DFT results

## Li₃Lu₂ScSe₆ (P3̄1m)
PBEsol results
softest optical mode frequency at q = 0 (negative if unstable): 73.04 cm⁻¹
direction-averaged optical dielectric constant: 8.014
polarization-averaged long-wavelength refractive index: 2.831
birefringence Δn (ne − no): -0.359

## Lu₂S₂O₆ClF (Pm)
PBEsol results
formation enthalpy: -2.35 eV per atom

## TaAgCu₄ (F4̄3m)
LDA results
mean density of states in a window of roughly ±0.2 eV centred on EF: 0.271 states/eV per atom

## NiNb (P21/m)
HSE06 results
transverse acoustic velocity vT in polycrystalline form: 2.724 km s⁻¹
elastic Debye temperature θD: 378.4 K

## Ni2MgSb (Fm-3m)
LDA results
atomic volume: 13.8 Å³ per atom
experiment: volume 13.84 Å³/atom (diffraction)

## CdZn₅SSe₅ (Pm)
PBEsol results
formation enthalpy: -0.66 eV per atom

## NbW₂Si₆ (C222)
r²SCAN results
formation enthalpy: -0.34 eV per atom

## In5As4Sb (I-4m2)
r²SCAN+D3(BJ)-ATM results
calculated VBM–CBM gap: 0.00 eV

## CdSnF₆ (Fm3̄m), at p = 16 GPa
rSCAN results
atomic volume: 15.9 Å³ per atom
experiment: CdSnF6 (R-3) at ambient pressure: volume 15.06 Å³/atom (diffraction)

## InAlSe2Te (Cm), -0.8% biaxial strain in the (001) plane
TM results
mean density of states in a window of roughly ±0.2 eV centred on EF: 0.078 states/eV per atom

## PtAg₅ (P6̄m2)
HISS results
mean density of states in a window of roughly ±0.2 eV centred on EF: 0.233 states/eV per atom

## Na₂Mg₂AsBi (P4mm)
LDA results
electron effective mass m*: 0.07 mₑ

## GaCoF₆ (R3̄)
PBEsol results
softest optical mode frequency at q = 0 (negative if unstable): 123.1 cm⁻¹

## Nb₄TaCN₄ (P6̄m2)
PET-OMat-S (machine-learned potential) results
atomic volume: 11.2 Å³ per atom

## cubic perovskite SrNiO₃
TM results
atomic volume: 11.1 Å³ per atom

## Mg₂La₂Ag₂SiGe₃ (C2)
r²SCAN results
average distance from Si to its 5 nearest neighbors: 2.603 Å
average distance from Ge to its 5 nearest neighbors: 2.660 Å